Relaxed structures from a DFT study of Ru on Zr's site in ZrSiO4 (I41/amd)

They can include metastable forms and reference structures, such as a clean host or a free molecule. Learned potentials proposed many of the starting structures, and made any amorphous part.

A periodic cell (O64RuSi16Zr15, net moment 4 μB), relaxed in DD-RSH-CAM with forces of up to 0.18 eV/Å left:
96
Lattice="6.6226 -6.6226 5.988 6.6226 6.6226 5.988 -6.6226 -6.6226 5.988" pbc="T T T"
O -1.212 -1.66 2.663
O 1.2 -1.66 2.662
Si -0.006 -1.66 3.74
Zr 3.309 1.655 3.745
O 3.347 -2.868 4.176
O 3.347 -0.453 4.176
O -0.006 -2.87 4.814
O -0.006 -0.45 4.814
Zr -0.005 -4.98 5.243
Si 3.368 -1.66 5.256
O -4.529 -4.962 5.661
O -2.112 -4.969 5.66
O 2.1 -4.969 5.661
O 4.518 -4.962 5.662
O 2.1 1.649 5.661
O 4.517 1.641 5.662
O 2.148 -1.66 6.322
O 4.582 -1.66 6.364
Si -3.321 -4.967 6.738
Si 3.309 -4.967 6.739
Zr -0.005 -1.661 6.728
Si 3.31 1.647 6.739
Zr 6.616 4.963 6.742
Ru 6.616 -1.66 6.828
O 6.617 -6.092 7.148
O -0.006 -3.752 7.145
O 6.617 -3.643 7.133
O 6.617 0.322 7.133
O 6.617 2.772 7.148
O -0.006 -6.166 7.163
O -3.321 -6.176 7.817
O 3.309 -6.176 7.817
O -3.32 -3.761 7.816
O 3.308 -3.76 7.816
O 3.308 0.44 7.817
O 3.309 2.856 7.817
Zr -3.306 -8.282 8.24
Zr 3.294 -8.283 8.237
Si -0.006 -4.954 8.228
Si 6.617 -4.888 8.227
Si 6.617 1.568 8.226
Zr 3.31 -1.66 8.253
O -1.211 -8.284 8.628
O 1.2 -8.284 8.629
O -1.21 -1.66 8.65
O 1.198 -1.66 8.65
O 5.381 -1.66 8.743
O 7.851 -1.66 8.741
O -1.217 -4.941 9.299
O 1.205 -4.941 9.3
O 5.409 -4.913 9.301
O 7.825 -4.913 9.301
O 5.41 1.593 9.301
O 7.824 1.593 9.301
Si -0.006 -8.283 9.718
Zr 3.301 -4.968 9.732
Si -0.006 -1.66 9.735
Zr 3.302 1.648 9.733
Zr 9.932 1.647 9.735
Si 6.616 -1.66 9.775
O 3.265 -9.489 10.164
O 3.265 -7.076 10.164
O 3.281 -2.871 10.164
O 9.952 -2.871 10.164
O 9.952 -0.45 10.163
O 3.281 -0.45 10.163
O -0.006 -9.53 10.725
O -0.006 -7.035 10.724
O -0.006 -2.866 10.818
O 6.617 -2.868 10.849
O -0.005 -0.454 10.818
O 6.617 -0.452 10.848
Zr -0.006 -11.566 11.198
Si 3.243 -8.283 11.245
Zr -0.006 -4.999 11.198
Zr 6.618 -4.963 11.229
Si 3.291 -1.66 11.236
Si 9.943 -1.66 11.236
O 2.094 -4.982 11.649
O 4.511 -4.974 11.648
O 4.464 -8.282 12.311
O 2.087 -1.66 12.316
O 4.501 -1.66 12.307
O 8.732 -1.66 12.306
O 11.148 -1.66 12.315
O 2.03 -8.282 12.352
Si 3.301 -4.976 12.726
Zr 6.618 -1.66 12.738
O 6.617 -6.191 13.134
O 6.617 -3.777 13.15
O 3.303 -6.182 13.805
O 3.302 -3.767 13.805
Zr 3.301 -8.283 14.242
Si 6.617 -4.989 14.217
O 5.405 -5.002 15.287
O 7.828 -5.001 15.288

A periodic cell (O64RuSi16Zr15, charge -2), relaxed in DD-RSH-CAM with forces of up to 0.12 eV/Å left:
96
Lattice="6.6226 -6.6226 5.988 6.6226 6.6226 5.988 -6.6226 -6.6226 5.988" pbc="T T T"
O -1.214 -1.66 2.675
O 1.214 -1.66 2.675
Si 0 -1.659 3.738
Zr 3.321 1.658 3.746
O 3.311 -2.867 4.155
O 3.311 -0.452 4.155
O 0 -2.871 4.809
O 0 -0.448 4.809
Si 3.318 -1.66 5.246
Zr 0.001 -4.966 5.251
O -4.512 -4.969 5.656
O -2.1 -4.967 5.671
O 2.1 -4.967 5.672
O 4.512 -4.969 5.656
O 2.101 1.647 5.672
O 4.512 1.649 5.657
O 2.065 -1.659 6.284
O 4.465 -1.659 6.349
Si -3.315 -4.969 6.738
Si 3.315 -4.969 6.738
Zr 0.001 -1.659 6.74
Si 3.315 1.65 6.739
Zr 6.622 4.964 6.722
O 0 -3.758 7.146
O 0 -6.166 7.176
O 6.623 -6.203 7.193
O 6.623 -3.79 7.161
Ru 6.623 -1.659 7.217
O 6.623 0.472 7.16
O 6.623 2.884 7.193
O -3.317 -6.18 7.808
O 3.318 -6.181 7.808
O -3.312 -3.769 7.818
O 3.312 -3.769 7.818
O 3.312 0.45 7.819
O 3.318 2.861 7.809
Zr -3.307 -8.282 8.236
Zr 3.307 -8.282 8.234
Si 0 -4.952 8.243
Si 6.623 -4.972 8.24
Zr 3.328 -1.66 8.197
Si 6.623 1.654 8.24
O -1.211 -8.283 8.615
O 1.212 -8.283 8.616
O -1.206 -1.659 8.65
O 1.207 -1.659 8.651
O 5.329 -1.659 8.833
O 7.916 -1.66 8.833
O 5.415 -4.967 9.329
O 7.831 -4.967 9.329
O -1.228 -4.916 9.285
O 1.228 -4.916 9.285
O 5.415 1.649 9.329
O 7.83 1.649 9.329
Si 0 -8.283 9.725
Zr 3.303 -4.964 9.731
Si 0 -1.66 9.74
Zr 3.301 1.646 9.733
Zr 9.944 1.646 9.736
Si 6.623 -1.66 9.801
O 3.312 -9.489 10.143
O 3.312 -7.075 10.144
O 3.284 -2.878 10.168
O 9.962 -2.878 10.168
O 3.284 -0.441 10.167
O 9.962 -0.441 10.167
O 0 -9.611 10.587
O 0 -6.953 10.586
O 0 -2.87 10.815
O 0 -0.449 10.814
O 6.622 -2.873 10.863
O 6.622 -0.445 10.862
Zr 0 -11.505 11.243
Si 3.305 -8.282 11.235
Zr -0.001 -5.06 11.241
Zr 6.623 -4.977 11.237
Si 3.301 -1.659 11.225
Si 9.944 -1.659 11.224
O 2.111 -4.973 11.643
O 4.521 -4.975 11.659
O 2.157 -8.282 12.338
O 4.558 -8.282 12.273
O 2.105 -1.659 12.314
O 4.514 -1.659 12.294
O 8.731 -1.659 12.293
O 11.141 -1.659 12.314
Si 3.308 -4.973 12.726
Zr 6.623 -1.659 12.757
O 6.623 -6.183 13.134
O 6.623 -3.776 13.163
O 3.311 -6.172 13.807
O 3.305 -3.762 13.797
Zr 3.295 -8.282 14.188
Si 6.623 -4.989 14.231
O 5.395 -5.025 15.273
O 7.85 -5.025 15.274

A periodic cell (O64RuSi16Zr15, charge -3, net moment 1 μB), relaxed in DD-RSH-CAM with forces of up to 0.19 eV/Å left:
96
Lattice="6.6226 -6.6226 5.988 6.6226 6.6226 5.988 -6.6226 -6.6226 5.988" pbc="T T T"
O -1.229 -1.658 2.69
O 1.205 -1.659 2.678
Si -0.009 -1.659 3.744
Zr 3.329 1.668 3.75
O 3.291 -2.869 4.144
O 3.29 -0.449 4.144
O -0.009 -2.885 4.794
O -0.009 -0.435 4.795
Zr -0.001 -4.988 5.234
Si 3.261 -1.659 5.235
O -4.513 -4.955 5.658
O -2.104 -4.965 5.666
O 2.103 -4.975 5.665
O 4.519 -4.936 5.667
O 4.519 1.617 5.667
O 2.104 1.656 5.666
O 1.992 -1.66 6.242
O 4.368 -1.657 6.364
Si -3.315 -4.964 6.738
Si 3.313 -4.967 6.737
Zr -0.012 -1.66 6.739
Si 3.314 1.649 6.738
Zr 6.618 4.965 6.736
O -0.003 -3.77 7.141
O 6.646 -3.813 7.145
O 6.646 0.495 7.144
O 0 -6.175 7.156
O 6.622 -6.22 7.202
O 6.621 2.903 7.203
Ru 6.697 -1.66 7.26
O -3.32 -6.181 7.799
O 3.319 -6.183 7.801
O -3.301 -3.775 7.828
O 3.288 -3.778 7.825
O 3.289 0.46 7.827
O 3.32 2.865 7.801
Zr -3.312 -8.281 8.231
Zr 3.294 -8.281 8.232
Si 0 -4.966 8.232
Si 6.627 -4.979 8.233
Zr 3.34 -1.659 8.2
Si 6.627 1.661 8.232
O -1.222 -8.282 8.595
O 1.205 -8.283 8.584
O -1.196 -1.659 8.647
O 1.205 -1.66 8.653
O 5.194 -1.665 8.936
O 8.152 -1.666 9.125
O 5.411 -4.967 9.315
O 7.834 -4.963 9.324
O -1.226 -4.941 9.277
O 1.226 -4.931 9.277
O 5.412 1.65 9.315
O 7.832 1.646 9.324
Si -0.004 -8.282 9.696
Zr 3.296 -4.96 9.73
Si 0.004 -1.66 9.743
Si 6.637 -1.66 9.696
Zr 3.295 1.641 9.732
Zr 9.951 1.638 9.738
O 3.297 -9.489 10.142
O 3.297 -7.075 10.142
O 3.226 -2.9 10.197
O 10.097 -2.909 10.218
O 3.228 -0.42 10.195
O 10.091 -0.41 10.215
O 0.003 -9.607 10.567
O 0.004 -6.958 10.567
O -0.002 -2.872 10.818
O 6.598 -2.875 10.826
O -0.003 -0.447 10.818
O 6.597 -0.443 10.824
Zr 0.001 -11.485 11.244
Si 3.312 -8.282 11.236
Zr 0.001 -5.08 11.242
Zr 6.621 -4.955 11.22
Si 3.283 -1.659 11.221
Si 9.977 -1.66 11.224
O 2.109 -4.986 11.646
O 4.518 -4.978 11.655
O 4.591 -8.282 12.229
O 2.098 -1.658 12.327
O 4.5 -1.659 12.286
O 8.734 -1.659 12.259
O 11.142 -1.658 12.349
O 2.195 -8.28 12.367
Si 3.307 -4.977 12.726
Zr 6.619 -1.659 12.689
O 6.619 -6.171 13.129
O 6.622 -3.768 13.144
O 3.321 -6.166 13.816
O 3.302 -3.76 13.788
Zr 3.294 -8.283 14.22
Si 6.623 -4.976 14.221
O 5.396 -5.001 15.265
O 7.848 -5.01 15.266

A periodic cell (O64RuSi16Zr15, charge -4), relaxed in DD-RSH-CAM with forces of up to 0.14 eV/Å left:
96
Lattice="6.6226 -6.6226 5.988 6.6226 6.6226 5.988 -6.6226 -6.6226 5.988" pbc="T T T"
O -1.246 -1.66 2.652
O 1.176 -1.66 2.654
Si -0.034 -1.66 3.726
Zr 3.349 1.684 3.751
O 3.262 -2.865 4.137
O 3.263 -0.452 4.138
O -0.041 -2.889 4.771
O -0.04 -0.43 4.771
Zr -0.006 -4.996 5.233
Si 3.229 -1.659 5.231
O -4.515 -4.978 5.632
O 2.113 -4.981 5.668
O -2.11 -4.942 5.666
O 4.547 -4.855 5.694
O 4.545 1.546 5.69
O 2.114 1.659 5.668
O 1.963 -1.659 6.237
O 4.356 -1.659 6.344
Si -3.33 -4.962 6.727
Si 3.324 -4.949 6.734
Si 3.324 1.631 6.734
Zr 6.523 4.963 6.685
Zr -0.061 -1.661 6.752
O 0.003 -3.778 7.129
O -0.001 -6.178 7.158
O 6.605 -6.192 7.181
O 6.739 -3.779 7.17
O 6.738 0.456 7.17
O 6.608 2.872 7.18
Ru 6.94 -1.663 7.39
O -3.322 -6.175 7.787
O 3.331 -6.163 7.797
O -3.373 -3.758 7.801
O 3.28 -3.767 7.829
O 3.283 0.449 7.828
O 3.327 2.843 7.798
Zr -3.346 -8.283 8.23
Zr 3.276 -8.282 8.158
Si 0.006 -4.965 8.224
Si 6.646 -4.965 8.235
Zr 3.398 -1.66 8.192
Si 6.646 1.644 8.233
O -1.244 -8.284 8.618
O 1.181 -8.283 8.605
O -1.18 -1.66 8.593
O 1.229 -1.659 8.667
O 5.351 -1.661 8.792
O -1.217 -4.957 9.266
O 5.415 -4.955 9.298
O 7.838 -4.966 9.338
O 1.225 -4.93 9.276
O 5.416 1.637 9.297
O 7.836 1.642 9.34
Si -0.023 -8.282 9.712
Zr 3.305 -4.961 9.716
Si -0.016 -1.66 9.711
Si 6.797 -1.657 9.693
Zr 3.307 1.641 9.718
Zr 9.973 1.619 9.745
O 8.451 -1.629 9.899
O 3.279 -9.498 10.113
O 3.279 -7.067 10.115
O 3.29 -2.89 10.183
O 3.29 -0.431 10.182
O 10.237 -2.999 10.254
O 10.265 -0.309 10.269
O -0.003 -9.598 10.598
O -0.005 -6.966 10.597
O -0.017 -2.873 10.802
O 6.539 -2.881 10.831
O -0.015 -0.446 10.802
O 6.521 -0.437 10.834
Si 9.8 -1.653 11.095
Zr 0.003 -11.488 11.238
Si 3.297 -8.283 11.188
Zr 0.004 -5.076 11.238
Zr 6.619 -4.946 11.216
Si 3.277 -1.66 11.223
O 2.109 -4.968 11.621
O 4.513 -5 11.655
O 4.541 -8.282 12.198
O 2.112 -8.285 12.268
O 2.067 -1.66 12.3
O 4.469 -1.663 12.314
O 8.707 -1.657 12.341
O 11.057 -1.665 12.303
Si 3.293 -4.984 12.717
Zr 6.585 -1.658 12.702
O 6.625 -6.163 13.116
O 6.622 -3.764 13.143
O 3.25 -6.188 13.792
O 3.3 -3.77 13.777
Zr 2.966 -8.286 14.163
Si 6.629 -4.975 14.211
O 5.407 -4.98 15.253
O 7.849 -5.012 15.262

A periodic cell (O64RuSi16Zr15, charge -2, net moment 2 μB), relaxed in DD-RSH-CAM with forces of up to 0.14 eV/Å left:
96
Lattice="6.6226 -6.6226 5.988 6.6226 6.6226 5.988 -6.6226 -6.6226 5.988" pbc="T T T"
O -1.215 -1.659 2.68
O 1.216 -1.659 2.68
Si 0 -1.66 3.743
Zr 3.321 1.659 3.747
O 3.319 -2.864 4.17
O 3.319 -0.454 4.169
O 0 -2.874 4.808
O 0 -0.444 4.807
Zr -0.001 -4.972 5.246
Si 3.311 -1.659 5.264
O -4.508 -4.971 5.658
O -2.099 -4.967 5.671
O 2.1 -4.967 5.67
O 4.508 -4.971 5.657
O 2.099 1.648 5.67
O 4.509 1.652 5.657
O 2.057 -1.66 6.293
O 4.45 -1.659 6.386
Si -3.312 -4.968 6.742
Si 3.312 -4.968 6.741
Zr -0.001 -1.659 6.747
Si 3.312 1.649 6.74
Zr 6.623 4.962 6.733
Ru 6.624 -1.659 6.963
O 0 -3.758 7.146
O 6.622 -3.799 7.103
O 6.622 0.48 7.104
O 0.001 -6.165 7.177
O 6.623 -6.204 7.191
O 6.622 2.885 7.192
O -3.315 -6.181 7.814
O 3.315 -6.18 7.814
O -3.308 -3.77 7.824
O 3.308 -3.771 7.825
O 3.308 0.452 7.824
O 3.315 2.862 7.812
Zr -3.305 -8.283 8.236
Zr 3.305 -8.283 8.24
Si 0 -4.951 8.241
Si 6.623 -4.955 8.219
Zr 3.343 -1.659 8.232
Si 6.623 1.637 8.22
O -1.215 -8.282 8.602
O 1.215 -8.282 8.601
O -1.208 -1.66 8.659
O 1.208 -1.66 8.658
O 5.324 -1.66 8.878
O 7.922 -1.66 8.879
O -1.226 -4.919 9.288
O 1.226 -4.919 9.288
O 5.417 -4.948 9.313
O 7.828 -4.948 9.314
O 5.416 1.63 9.313
O 7.829 1.63 9.313
Si 0 -8.282 9.699
Zr 3.302 -4.964 9.738
Si 0 -1.66 9.742
Zr 3.302 1.645 9.735
Zr 9.944 1.645 9.732
Si 6.623 -1.659 9.807
O 3.304 -9.488 10.158
O 3.304 -7.076 10.157
O 3.27 -2.881 10.177
O 9.976 -2.881 10.177
O 3.27 -0.438 10.177
O 9.975 -0.438 10.177
O 0 -9.601 10.579
O 0 -6.963 10.578
O 0 -2.869 10.818
O 0 -0.45 10.819
O 6.623 -2.876 10.883
O 6.623 -0.443 10.883
Zr 0.001 -11.523 11.228
Zr 0.001 -5.041 11.23
Zr 6.622 -4.97 11.238
Si 3.295 -1.659 11.231
Si 9.951 -1.659 11.231
Si 3.312 -8.282 11.251
O 2.114 -4.971 11.646
O 4.524 -4.974 11.659
O 4.565 -8.282 12.28
O 2.1 -1.659 12.322
O 4.509 -1.659 12.296
O 8.737 -1.659 12.297
O 11.144 -1.659 12.323
O 2.173 -8.282 12.373
Si 3.311 -4.973 12.729
Zr 6.622 -1.66 12.747
O 6.623 -6.185 13.135
O 6.623 -3.776 13.166
O 3.314 -6.171 13.812
O 3.307 -3.76 13.801
Zr 3.281 -8.281 14.219
Si 6.623 -4.991 14.229
O 5.397 -5.022 15.276
O 7.849 -5.022 15.276

A periodic cell (O64RuSi16Zr15, charge -2, net moment 4 μB), relaxed in DD-RSH-CAM with forces of up to 0.11 eV/Å left:
96
Lattice="6.6226 -6.6226 5.988 6.6226 6.6226 5.988 -6.6226 -6.6226 5.988" pbc="T T T"
O -1.217 -1.66 2.69
O 1.218 -1.66 2.69
Zr 3.316 1.658 3.75
Si 0 -1.66 3.751
O 3.296 -2.867 4.159
O 3.296 -0.451 4.159
O 0 -2.877 4.813
O 0 -0.442 4.813
Si 3.262 -1.659 5.245
Zr 0 -4.97 5.252
O -4.508 -4.979 5.659
O -2.099 -4.967 5.676
O 2.099 -4.967 5.676
O 4.508 -4.979 5.659
O 2.099 1.648 5.676
O 4.508 1.66 5.659
O 2.019 -1.659 6.278
O 4.391 -1.659 6.362
Si -3.312 -4.971 6.744
Si 3.312 -4.971 6.744
Ru 6.623 -1.659 6.747
Si 3.312 1.652 6.744
Zr 6.623 4.964 6.728
Zr 0 -1.659 6.758
O 6.623 -3.893 7.126
O 6.623 0.575 7.126
O 6.623 -6.267 7.214
O 0 -6.175 7.176
O 0 -3.767 7.158
O 6.623 2.948 7.213
O -3.316 -6.184 7.813
O 3.316 -6.184 7.813
O -3.305 -3.775 7.828
O 3.305 -3.774 7.828
O 3.305 0.456 7.828
O 3.316 2.865 7.813
Zr -3.312 -8.282 8.235
Zr 3.313 -8.282 8.236
Si 0 -4.965 8.246
Si 6.623 -5.023 8.244
Zr 3.353 -1.659 8.222
Si 6.623 1.704 8.244
O -1.213 -8.282 8.624
O 1.213 -8.282 8.624
O -1.212 -1.66 8.664
O 1.212 -1.66 8.665
O 5.342 -1.659 8.812
O 7.904 -1.659 8.813
O 5.415 -4.984 9.329
O 7.831 -4.984 9.329
O -1.222 -4.947 9.299
O 1.222 -4.947 9.299
O 5.415 1.666 9.329
O 7.831 1.666 9.329
Si 0 -8.282 9.714
Zr 3.307 -4.964 9.738
Si 0 -1.66 9.738
Zr 3.307 1.646 9.738
Zr 9.939 1.646 9.738
Si 6.623 -1.659 9.767
O 3.327 -9.49 10.147
O 3.327 -7.074 10.147
O 3.287 -2.881 10.176
O 9.958 -2.881 10.175
O 3.287 -0.438 10.175
O 9.958 -0.438 10.175
O 0 -9.565 10.663
O 0 -6.999 10.663
O 0 -2.874 10.81
O 0 -0.445 10.81
O 6.623 -2.874 10.854
O 6.623 -0.445 10.853
Si 3.361 -8.282 11.233
Zr 6.623 -4.972 11.24
Si 3.305 -1.659 11.23
Si 9.941 -1.659 11.229
Zr 0 -11.548 11.252
Zr 0 -5.016 11.252
O 2.115 -4.962 11.647
O 4.524 -4.975 11.664
O 4.604 -8.282 12.266
O 2.106 -1.659 12.317
O 4.516 -1.659 12.299
O 8.73 -1.659 12.299
O 11.139 -1.659 12.317
O 2.232 -8.282 12.35
Si 3.311 -4.97 12.732
Zr 6.623 -1.659 12.733
O 6.623 -6.175 13.146
O 6.623 -3.766 13.164
O 3.318 -6.167 13.816
O 3.307 -3.758 13.801
Zr 3.27 -8.282 14.21
Si 6.623 -4.977 14.233
O 5.401 -4.994 15.287
O 7.844 -4.994 15.287

A periodic cell (O64RuSi16Zr15, charge -1, net moment 1 μB), relaxed in DD-RSH-CAM with forces of up to 0.17 eV/Å left:
96
Lattice="6.6226 -6.6226 5.988 6.6226 6.6226 5.988 -6.6226 -6.6226 5.988" pbc="T T T"
O -1.22 -1.663 2.669
O 1.209 -1.662 2.67
Si -0.006 -1.664 3.733
Zr 3.317 1.653 3.745
O 3.331 -2.863 4.171
O 3.331 -0.454 4.166
O -0.005 -2.868 4.814
O -0.005 -0.459 4.816
Zr -0.007 -4.962 5.242
Si 3.361 -1.656 5.259
O -4.519 -4.976 5.655
O -2.107 -4.966 5.667
O 2.095 -4.966 5.666
O 4.507 -4.976 5.654
O 2.094 1.647 5.668
O 4.506 1.659 5.653
O 2.113 -1.659 6.309
O 4.534 -1.651 6.36
Si -3.32 -4.969 6.737
Si 3.309 -4.969 6.737
Zr -0.007 -1.66 6.727
Si 3.308 1.652 6.736
Zr 6.617 4.955 6.719
O -0.005 -3.751 7.139
Ru 6.617 -1.69 7.131
O -0.005 -6.163 7.167
O 6.617 -6.182 7.175
O 6.616 -3.758 7.169
O 6.616 0.412 7.156
O 6.617 2.846 7.176
O -3.319 -6.179 7.813
O 3.307 -6.178 7.813
O -3.327 -3.762 7.812
O 3.315 -3.762 7.812
O 3.309 0.447 7.814
O 3.309 2.861 7.813
Zr -3.307 -8.283 8.234
Zr 3.296 -8.283 8.239
Si 6.617 -4.966 8.239
Si -0.006 -4.948 8.234
Zr 3.294 -1.655 8.208
Si 6.617 1.62 8.229
O -1.215 -8.289 8.615
O 1.203 -8.289 8.614
O -1.211 -1.661 8.645
O 1.199 -1.66 8.645
O 5.406 -1.661 8.735
O 7.828 -1.667 8.735
O 5.41 -4.966 9.325
O 7.823 -4.966 9.325
O -1.231 -4.914 9.282
O 1.22 -4.914 9.281
O 5.409 1.631 9.318
O 7.824 1.631 9.319
Si -0.006 -8.278 9.724
Zr 3.295 -4.969 9.736
Si -0.006 -1.659 9.737
Zr 3.297 1.652 9.732
Zr 9.937 1.652 9.729
Si 6.617 -1.666 9.816
O 3.308 -2.866 10.146
O 9.927 -2.866 10.147
O 3.305 -0.45 10.148
O 9.928 -0.451 10.148
O 3.279 -9.487 10.159
O 3.28 -7.074 10.154
O -0.006 -6.953 10.594
O -0.006 -9.57 10.65
O -0.006 -2.868 10.81
O -0.006 -0.448 10.809
O 6.617 -2.882 10.855
O 6.618 -0.449 10.854
Zr -0.005 -11.515 11.225
Si 3.25 -8.277 11.246
Zr -0.005 -5.051 11.223
Zr 6.616 -4.987 11.241
Si 3.301 -1.659 11.223
Si 9.933 -1.659 11.223
O 2.105 -4.964 11.642
O 4.517 -4.975 11.657
O 2.078 -8.27 12.347
O 4.497 -8.281 12.296
O 2.098 -1.66 12.302
O 4.512 -1.658 12.294
O 8.722 -1.659 12.295
O 11.135 -1.66 12.303
Si 3.303 -4.971 12.725
Zr 6.616 -1.663 12.768
O 6.617 -6.193 13.137
O 6.618 -3.78 13.155
O 3.301 -6.176 13.802
O 3.302 -3.761 13.802
Zr 3.316 -8.279 14.194
Si 6.617 -4.99 14.226
O 5.395 -5.01 15.279
O 7.839 -5.01 15.278

A periodic cell (O64RuSi16Zr15, charge -1, net moment 3 μB), relaxed in DD-RSH-CAM:
96
Lattice="6.6226 -6.6226 5.988 6.6226 6.6226 5.988 -6.6226 -6.6226 5.988" pbc="T T T"
O -1.217 -1.66 2.674
O 1.205 -1.66 2.674
Si -0.006 -1.66 3.745
Zr 3.311 1.656 3.746
O 3.331 -2.866 4.173
O 3.331 -0.454 4.173
O -0.006 -2.871 4.816
O -0.006 -0.449 4.816
Zr -0.006 -4.978 5.241
Si 3.343 -1.66 5.26
O -4.52 -4.972 5.66
O -2.107 -4.969 5.665
O 2.096 -4.969 5.664
O 4.508 -4.972 5.66
O 2.096 1.648 5.664
O 4.509 1.652 5.659
O 2.109 -1.66 6.311
O 4.525 -1.66 6.367
Si -3.318 -4.971 6.74
Si 3.306 -4.971 6.74
Zr -0.006 -1.66 6.742
Si 3.306 1.65 6.739
Zr 6.617 4.962 6.737
Ru 6.618 -1.659 6.754
O -0.006 -3.758 7.15
O 6.617 -3.746 7.115
O 6.617 0.427 7.115
O -0.006 -6.17 7.167
O 6.617 -6.164 7.168
O 6.617 2.844 7.169
O -3.32 -6.181 7.815
O 3.308 -6.181 7.815
O -3.316 -3.769 7.82
O 3.304 -3.769 7.82
O 3.303 0.448 7.82
O 3.308 2.861 7.814
Zr -3.31 -8.283 8.239
Zr 3.298 -8.283 8.24
Si -0.006 -4.958 8.236
Si 6.617 -4.931 8.22
Zr 3.337 -1.66 8.243
Si 6.617 1.611 8.22
O -1.216 -8.283 8.619
O 1.204 -8.283 8.619
O -1.213 -1.661 8.653
O 1.202 -1.661 8.653
O 5.355 -1.66 8.781
O 7.879 -1.66 8.781
O -1.222 -4.943 9.299
O 1.21 -4.943 9.299
O 5.41 -4.944 9.307
O 7.823 -4.944 9.307
O 5.41 1.624 9.307
O 7.823 1.624 9.307
Si -0.006 -8.283 9.706
Zr 3.3 -4.966 9.735
Si -0.006 -1.66 9.734
Zr 3.3 1.646 9.734
Zr 9.934 1.646 9.733
Si 6.617 -1.66 9.765
O 3.281 -9.489 10.161
O 3.281 -7.076 10.16
O 3.278 -2.876 10.168
O 9.955 -2.876 10.168
O 3.278 -0.444 10.168
O 9.955 -0.445 10.168
O -0.006 -9.547 10.687
O -0.006 -7.018 10.686
O -0.006 -2.868 10.815
O 6.617 -2.87 10.85
O -0.006 -0.453 10.815
O 6.617 -0.45 10.85
Zr -0.006 -11.561 11.223
Si 3.269 -8.283 11.248
Zr -0.005 -5.005 11.224
Zr 6.617 -4.964 11.23
Si 3.293 -1.66 11.232
Si 9.941 -1.66 11.232
O 2.102 -4.971 11.648
O 4.516 -4.974 11.653
O 4.503 -8.283 12.298
O 2.092 -1.66 12.317
O 4.504 -1.66 12.302
O 8.73 -1.66 12.302
O 11.141 -1.66 12.318
O 2.087 -8.283 12.354
Si 3.305 -4.972 12.728
Zr 6.617 -1.66 12.73
O 6.617 -6.185 13.138
O 6.617 -3.773 13.155
O 3.307 -6.175 13.808
O 3.302 -3.762 13.803
Zr 3.274 -8.283 14.23
Si 6.617 -4.985 14.224
O 5.401 -4.999 15.287
O 7.833 -4.999 15.287

A periodic cell (O64RuSi16Zr15, charge -1, net moment 5 μB), relaxed in DD-RSH-CAM:
96
Lattice="6.6226 -6.6226 5.988 6.6226 6.6226 5.988 -6.6226 -6.6226 5.988" pbc="T T T"
O -1.218 -1.66 2.676
O 1.206 -1.66 2.676
Si -0.006 -1.66 3.746
Zr 3.309 1.655 3.746
O 3.301 -2.869 4.162
O 3.301 -0.451 4.161
O -0.006 -2.872 4.816
O -0.006 -0.448 4.816
Zr -0.006 -4.972 5.244
Si 3.288 -1.66 5.242
O -4.519 -4.976 5.66
O -2.107 -4.97 5.667
O 2.095 -4.97 5.667
O 4.507 -4.976 5.66
O 2.095 1.65 5.667
O 4.507 1.656 5.66
O 2.063 -1.66 6.3
O 4.455 -1.66 6.345
Si -3.317 -4.972 6.74
Si 3.305 -4.972 6.74
Zr -0.006 -1.66 6.745
Ru 6.617 -1.66 6.739
Si 3.305 1.652 6.74
Zr 6.617 4.962 6.735
O 6.617 -3.822 7.136
O 6.617 0.501 7.136
O -0.006 -6.177 7.166
O 6.617 -6.214 7.18
O -0.006 -3.763 7.156
O 6.617 2.894 7.18
O -3.319 -6.182 7.814
O 3.307 -6.182 7.814
O -3.313 -3.77 7.82
O 3.301 -3.77 7.82
O 3.301 0.449 7.82
O 3.307 2.862 7.813
Zr -3.317 -8.283 8.234
Zr 3.305 -8.283 8.236
Si -0.006 -4.967 8.238
Si 6.617 -4.989 8.238
Zr 3.327 -1.66 8.229
Si 6.617 1.669 8.238
O -1.217 -8.283 8.637
O 1.205 -8.283 8.636
O -1.216 -1.66 8.659
O 1.204 -1.661 8.659
O 5.367 -1.66 8.739
O 7.867 -1.66 8.739
O -1.22 -4.957 9.304
O 1.208 -4.957 9.304
O 5.408 -4.976 9.318
O 7.826 -4.976 9.319
O 5.407 1.656 9.318
O 7.826 1.656 9.319
Si -0.006 -8.283 9.721
Zr 3.302 -4.968 9.736
Si -0.006 -1.66 9.734
Si 6.617 -1.66 9.748
Zr 3.302 1.648 9.734
Zr 9.932 1.648 9.732
O 3.31 -7.074 10.149
O 3.31 -9.492 10.15
O 3.292 -2.874 10.164
O 9.942 -2.874 10.164
O 3.292 -0.446 10.164
O 9.942 -0.446 10.164
O -0.006 -9.533 10.729
O -0.006 -7.032 10.728
O -0.006 -2.87 10.809
O 6.617 -2.871 10.832
O -0.006 -0.45 10.809
O 6.617 -0.449 10.832
Zr -0.005 -11.572 11.239
Si 3.323 -8.283 11.23
Zr -0.006 -4.993 11.24
Zr 6.616 -4.971 11.234
Si 3.301 -1.66 11.229
Si 9.933 -1.66 11.23
O 2.103 -4.967 11.648
O 4.516 -4.973 11.655
O 2.156 -8.283 12.332
O 4.548 -8.283 12.288
O 2.097 -1.66 12.311
O 4.511 -1.66 12.301
O 8.723 -1.66 12.302
O 11.136 -1.66 12.311
Si 3.306 -4.971 12.728
Zr 6.616 -1.661 12.729
O 6.617 -6.18 13.145
O 6.617 -3.766 13.154
O 3.31 -6.174 13.808
O 3.304 -3.761 13.801
Zr 3.284 -8.282 14.216
Si 6.617 -4.976 14.227
O 5.403 -4.985 15.292
O 7.831 -4.985 15.292
